{"formula": "PtRb₃O₂", "sg": "No. 136", "xc": "PBE", "average volume per atom [Å^3/atom]": 26.5}
{"formula": "NiPd₂Co", "sg": "No. 156", "xc": "EAM (force field)", "average volume per atom [Å^3/atom]": 13.2}
{"formula": "InScN₂", "sg": "No. 166", "case": "-3% [0001] uniaxial strain", "xc": "r2SCAN", "average volume per atom [Å^3/atom]": 11.8}
{"formula": "GeBi₂Sb₂Te₇", "sg": "No. 156", "case": "under biaxial strain of -1% in the (0001) plane", "xc": "rev-vdW-DF2", "average volume per atom [Å^3/atom]": 32.2}
{"formula": "ZnMgSSe", "sg": "No. 156", "case": "under biaxial strain of +2% in the (0001) plane", "xc": "PBE", "average volume per atom [Å^3/atom]": 24.0}
{"formula": "PtTiS₄", "sg": "No. 10", "case": "under 6 GPa", "xc": "TPSS", "average volume per atom [Å^3/atom]": 17.2}
{"formula": "3R-InAgO₂", "xc": "SevenNet-0 (machine-learned potential)", "average volume per atom [Å^3/atom]": 15.4, "expt.": "volume 14.63 Å³/atom (diffraction)"}
{"formula": "ZnRe", "sg": "No. 221", "xc": "PET-OMat-S (machine-learned potential)", "average volume per atom [Å^3/atom]": 14.1}
{"formula": "Cu₂PtRh", "sg": "No. 123", "xc": "PBEsol", "average volume per atom [Å^3/atom]": 12.9}
{"formula": "InS", "sg": "No. 12", "case": "under biaxial strain of -1% in the (001) plane", "xc": "r²SCAN+rVV10", "average volume per atom [Å^3/atom]": 23.6, "expt.": "unstrained InS (Pnnm): volume 23.29 Å³/atom (diffraction)"}
{"formula": "Al₃InP₄", "sg": "No. 160", "case": "under biaxial strain of +1.5% in the (101̄0) plane", "xc": "PET-MAD-S 1.6+D3(BJ) (machine-learned potential)", "average volume per atom [Å^3/atom]": 21.9}
{"formula": "GaScO₃", "sg": "No. 194", "case": "under biaxial strain of -2.4% in the (112̄0) plane", "xc": "PBEsol", "average volume per atom [Å^3/atom]": 10.7}
{"formula": "2H-AlCuO₂", "case": "under biaxial strain of -1.2% in the (0001) plane", "xc": "PBEsol+D3", "average volume per atom [Å^3/atom]": 9.6, "expt.": "unstrained AlCuO2 (P63/mmc): volume 9.99 Å³/atom (diffraction)"}
{"formula": "orthorhombic Ca₂Ge", "xc": "PET-MAD-S 1.6+D3(BJ) (machine-learned potential)", "average volume per atom [Å^3/atom]": 27.1, "expt.": "Ca2Ge (P63mc): volume 31.39 Å³/atom (diffraction)"}
{"formula": "Ti2SiGe", "sg": "Pmmm", "case": "-3% uniaxial strain along [001]", "xc": "MACE-MPA-0 (machine-learned potential)", "average volume per atom [Å^3/atom]": 15.2}
{"formula": "Na2Co2O3", "sg": "P21/c", "xc": "PBE+U", "average volume per atom [Å^3/atom]": 13.1}